DFT results

HgCdBe2S4 [I-42m] | r2SCAN+rVV10 with independent particles and HSE06's gap, where absorption reaches 1 per μm | absorption onset (α = 1 μm⁻¹) 2.69 eV
Ga₂MgGeN₄ [I-42m] | DD-r2SCANH with spin-orbit coupling | bandgap difference (lowest direct − fundamental, DD-r2SCANH) 0.00 eV
MgSbF₅ [C2/c] | hybrid DFT (HSE06) | calculated minimum vertical gap between the valence and conduction bands 5.91 eV
ZnBa₂Sb₂ [Ibam] | DFT (r2SCAN) | calculated density 5.36 g/cc | ΔE vs. competing phases -64 meV/atom | cohesive energy 3.21 eV/atom
Bi₂Au₂Ca₃ [Immm] | r2SCAN+rVV10 | heat of formation -0.79 eV/atom
In₃AgP₂Se₂ [P-4m2] | DFT (r2SCAN) | r2SCAN high-frequency relative permittivity 9.17
MoIn₂O₆ [P4₂/mnm] | Boltzmann equation in the hybrid HSE06 | fractional contribution of the wave-like channel to κph at room temperature (BTE, HSE06 force constants) 11.82 % | max/min LTC anisotropy at room temperature (DFT-HSE06 + BTE) 1.08 | lattice thermal conductivity along the least conductive direction at room temperature (BTE, HSE06) 5.54 W/m-K | mean ratio of phonon linewidth to phonon frequency at room temperature from the Boltzmann equation with HSE06 force constants 4.59 % | κl,avg (HSE06, T = 300 K) 5.84 W/m-K
ZnSb₂F₈ [P2₁/c] | optB86b-vdW | heat of formation -2.37 eV/atom
FeGd₃O₆ [Cmc2₁] | r2SCAN+U (remark: the magnetic order is undecided) | magnetic moment per atom 0.90 μB/atom
ordered Sr₀.₇₅Ca₀.₂₅S [Cmmm] | DFT (r2SCAN) | calculated density 3.38 g/cc | ΔE vs. competing phases 14 meV/atom | cohesive energy 4.86 eV/atom
KCu2VSe4 [Ama2] | r2SCAN+rVV10 | cell volume per atom 23.9 Å3/atom [observed: volume = 24.37 Å³/atom (293 K, diffraction)]
Sn₂MgHo₂ [P4/mbm] | r2SCAN+rVV10 | CIELAB a* − b* -3.3